First-principles data

crystal	space group	case	experimental value	theory	remark	result
wurtzite SiGe	P6₃mc	-	-	GGA-PBE	-	volume 21.9 Å³ per atom
Co-Ag compound CoAg₃	P-6m2	-	-	EAM (force field)	without LO-TO splitting	top optical phonon 228 cm⁻¹
gallium arsenide GaAs	P6₃mc	on the lattice of InAs	unstrained GaAs (F-43m): highest zone-centre phonon = 267.5 cm⁻¹ (zone-centre TO phonon)	CHGNet 0.3.0 (machine-learned potential)	without LO-TO splitting	top optical phonon 154 cm⁻¹
Mg-Ag-Cd compound MgAgCd₂	Fm-3m	-	-	GGA-PBE	-	resistivity times mean free path, ρλ (mean over directions) 10.72 10⁻¹⁶ Ω m²
lead tin oxide Pb₂SnO₄	P4₂/mbc	at 6 GPa	-	AM05	-	mean electron mass 0.28 electron masses
hafnium tantalum carbide Hf₂Ta₃C₅	C2/m	-	-	PET-MAD-S 1.6 (machine-learned potential)	without LO-TO splitting	top optical phonon 613 cm⁻¹
CdZnSSe	P3m1	-1% biaxial strain in the (0001) plane	Cd0.5Zn0.5S0.5Se0.5 (wurtzite, P63mc): band gap = 2.45 eV (film, 300 K, optical transmission)	GGA-PBE	-	calculated smallest direct gap 1.078 eV
Si5C4Ge	Cm	-	-	PET-OMat-S (machine-learned potential)	-	lowest optical phonon at the zone centre (negative if imaginary) 160.5 cm⁻¹
CSi2O6	C2	-	-	r²SCAN	-	hole mass (harmonic mean over directions) 2.799 m_e; shear modulus (Hill average) 68.86 GPa; Young's modulus (Hill average) 164.5 GPa; Poisson's ratio (Hill average) 0.194; longitudinal speed of sound in a polycrystal 7.839 km/s
hafnium niobium molybdenum silicide HfNb₂MoSi₄	Pmmm	at 10 GPa	-	GGA-PBEsol	-	lattice constant a 3.492 Å; lattice constant b 4.512 Å; lattice constant c 7.448 Å; density 8.101 g/cm³; mean distance to the nearest neighbour 2.536 Å; mean distance from the Mo site to its 12 nearest neighbours 2.756 Å
tungsten molybdenum oxide W₃MoO₁₂	I4mm	-	-	GGA-PBE	-	calculated band gap 0.39 eV
YScGa2N4	R-3m	-	-	rVV10	-	calculated band gap 0.71 eV
magnesium tin oxide MgSnO₂	P4mm	-	-	rev-vdW-DF2	-	density 4.047 g/cm³; mean distance to the nearest neighbour 2.056 Å; lattice constant a 3.868 Å; lattice constant c 4.799 Å; mean distance from the Mg site to its 4 nearest neighbours 2.000 Å
nickel iridium chloride NiIrCl₆	C2	-	-	LDA	doubtful: it includes the strain energy of another functional's geometry	energy of formation -0.74 eV per atom
GePbCSn	P-4m2	-2.4% biaxial strain in the (001) plane, other dimensions held	-	PBE+D3(BJ)	-	mean in-plane stress, positive in tension -3.778 GPa
In2GaAlP2As2	Pm	+2.4% biaxial strain in the (010) plane	-	SevenNet-0 (machine-learned potential)	-	energy relative to the unstrained cell 9.370 meV/atom; mean in-plane stress, positive in tension 2.487 GPa
barium cadmium phosphide BaCd₂P₂	P-3m1	-	-	PET-MAD-S 1.6 (machine-learned potential)	-	shear modulus (Hill average) 31.35 GPa; Young's modulus (Hill average) 78.74 GPa; elastic constant C11 101.6 GPa; elastic constant C12 28.74 GPa; elastic constant C13 31.86 GPa; elastic constant C33 95.45 GPa
molybdenum sulfide MoS₂	-	two-dimensional crystal, -2.4% biaxial strain in its plane	-	RPBE	without LO-TO splitting	top optical phonon 461 cm⁻¹
lithium indium oxide LiInO₂	P4/mmm	started as P4mm	-	r²SCAN	-	density of states within about 0.2 eV of the Fermi level 0.063 states/eV per atom; energy relative to the P4/mmm structure 0.19 meV/atom
MgCu₂SiO₄	P-3m1	-	-	rigid-ion Morse (force field)	-	lowest optical phonon at the zone centre (negative if imaginary) -178.9 cm⁻¹
iron cobalt lead silicide Fe₂Co₄PbSi	R-3m	+0.5% biaxial strain in the (0001) plane	-	GGA-PBEsol	-	density of states within about 0.2 eV of the Fermi level 0.659 states/eV per atom; spin polarisation near the Fermi level -28.50 %; largest spin moment on one atom 2.743 μB
HfSiC₂	R3m	-	-	GGA-PBEsol	doubtful	hole mass (harmonic mean over directions) 1.252 m_e
potassium vanadium fluoride KV₃F₁₀	P6₃mc	-	-	PBE+U	-	volume 16.6 Å³ per atom
cadmium zinc sulfide Cd₂ZnS₃	P3m1	-	-	r²SCAN	-	mean electron mass 0.16 electron masses
cobalt iridium nickel silicide CoIr₂NiSi₄	Pm	-1.5% biaxial strain in the (001) plane	-	GGA-PBEsol	-	calculated band gap 0.00 eV
In₂Ga₂P₃Sb	Cm	-	-	SevenNet-l3i5 (machine-learned potential)	-	shear modulus (Hill average) 30.54 GPa; Young's modulus (Hill average) 77.53 GPa; Poisson's ratio (Hill average) 0.269; Vickers hardness (empirical estimate) 4.612 GPa; longitudinal speed of sound in a polycrystal 4.527 km/s; transverse speed of sound in a polycrystal 2.544 km/s
TaWCN	P3m1	-	-	r²SCAN	-	density of states within about 0.2 eV of the Fermi level 0.216 states/eV per atom; mean Fermi velocity 4.449 10⁵ m/s
In₂Ga₂SSe₃	P3m1	-	-	SevenNet-0+D3(BJ) (machine-learned potential)	without LO-TO splitting	top optical phonon 265 cm⁻¹
polar orthorhombic ZrO₂	-	-1.2% uniaxial strain along [100]	ZrO2 (Pca21): a = 5.26, b = 5.068, c = 5.077 Å (diffraction, on the paper's own axes); unstrained ZrO2 (phase not stated): density = 6.1 g/cm³ (ceramic, hot isostatically pressed)	r²SCAN	-	lattice constant a 5.224 Å; lattice constant b 5.095 Å; lattice constant c 5.111 Å; density 6.015 g/cm³; mean distance to the nearest neighbour 2.073 Å; shortest distance from Zr to its first shell of neighbours 2.043 Å
Lu2GaAlO6	Cm	-	-	SevenNet-0 (machine-learned potential)	-	energy of formation -2.95 eV per atom
Zr₃GeO₈	Pmmm	-	-	PET-MAD-S 1.6 (machine-learned potential)	without LO-TO splitting	top optical phonon 845 cm⁻¹
SnGe₂SiO₈	P2/m	+0.5% biaxial strain in the (001) plane	-	HSE06@PBE	-	calculated smallest direct gap 3.524 eV